Ga₄Se₃S [Pmn2₁, No. 31], neutral V_{Ga} defect (site 4 of 4), vs. pure elements, 32 atoms/cell | r2SCAN+D3(BJ) | formation energy 2.92 eV
La₂AsSe [I4₁/amd, No. 141], (001)-oriented surface, thickness t = 6.1 Å | r²SCAN | surface energy 0.64 J/m2
Ba₂AgZn₃In₄ [P4̄m2, No. 115], neutral Hᵢ defect, simulation box of 30 atoms | r²SCAN | largest shift of a host atom 0.294 Å
TiNb₁₀ [C2/m, No. 12], Sc_{Nb} defect (site 1 of 5), on 1 of 30 sublattice sites | r²SCAN | density of states within about 0.4 eV of the Fermi level 1.378 states/eV per atom
NiPSe3 [C2/m], sheet, 2 layers | GAM (remark: not the ground state) | calculated band gap 0.00 eV [expt.: bulk NiPSe3 (C2/m): optical gap = 1.2 eV]
In₈N₇As [Pm, No. 6] | r²SCAN | density of states within about 0.4 eV of the Fermi level 0.053 states/eV per atom
BaSr2Zn4 [Immm], (100) surface, 4.4 Å film | PET-OMat-S (machine-learned potential) | surface energy 0.42 J/m2
ScCuS2 [P3m1] | HSE06 | volume 18.4 Å³/atom [expt.: volume = 18.40 Å³/atom (diffraction)]
ZrCuAl [P6̄m2, No. 187] | WC (remark: doubtful: it includes the strain energy of another functional's geometry) | formation energy -0.38 eV/atom
NaH₃O₂ [Pbca, No. 61], neutral V_{O} defect (3-fold site), simulation box of 48 atoms | rVV10 | mean outward shift of the defect site's first shell of neighbours -0.606 Å | largest shift of a host atom 0.696 Å
TaNb2 [I4/mmm], (001) surface, 14.8 Å film | r²SCAN | density of states within about 0.2 eV of the Fermi level 1.025 states/eV per atom
Ba₂Hf₃O₈ [C2/m, No. 12], (110)-oriented surface, thickness t = 5.7 Å | AM05 | calculated band gap 3.57 eV
CaPdMnGe₂ [I4̄m2, No. 119] | GGA-PBEsol | transverse speed of sound in a polycrystal 2.424 km/s | elastic Debye temperature 308.6 K
Cs₂CdGeS₂O₂ [C2, No. 5] | HSE06 | volume 26.2 Å³/atom
MnBiO₄ [I4₁/amd, No. 141], (110)-oriented surface, thickness t = 7.7 Å | SevenNet-0 (machine-learned potential) | surface energy 0.35 J/m2
Na2IrF6 [P-31m] | HISS (remark: doubtful) | calculated widest gap near the Fermi level 3.272 eV
LaZn₂As₂ [P3̄m1, No. 164] | HSE06 | calculated band gap 0.00 eV
PtTe2 [P-3m1], Ni substituting for Pt, 1 in 9 | r²SCAN | substitution energy 0.68 eV
Ta₃MoW₂Al₂ [I4mm, No. 107] | optB88-vdW | density of states within about 0.4 eV of the Fermi level 0.765 states/eV per atom | energy of mixing from Ta2WAl and Mo2WAl in the P4/mmm structure 17.66 meV/atom
Cs₄FeO₃ [P1̄, No. 2], Au_{Fe} defect, on 1 of 4 sublattice sites | HSE06 | substitution energy 2.81 eV
Hf₃Ge₂ [P4/mbm, No. 127], Mg_{Hf} defect (4-fold site), on 1 of 18 sublattice sites | GGA-PBEsol | density of states within about 0.4 eV of the Fermi level 0.567 states/eV per atom
CsTaSBr₄ [C2, No. 5], (100)-oriented surface, thickness t = 16.9 Å | SCAN+rVV10 | ionization potential 6.87 eV
Sr₃AlO [Pm3̄m, No. 221], neutral V_{O} defect, simulation box of 40 atoms | r²SCAN | mean outward shift of the defect site's first shell of neighbours 0.134 Å | largest shift of a host atom 0.134 Å
La4AsTe3 [Cmmm], Br substituting for Te (site 2 of 2), 1 in 12 | r2SCAN+SOC | density of states within about 0.4 eV of the Fermi level 0.542 states/eV per atom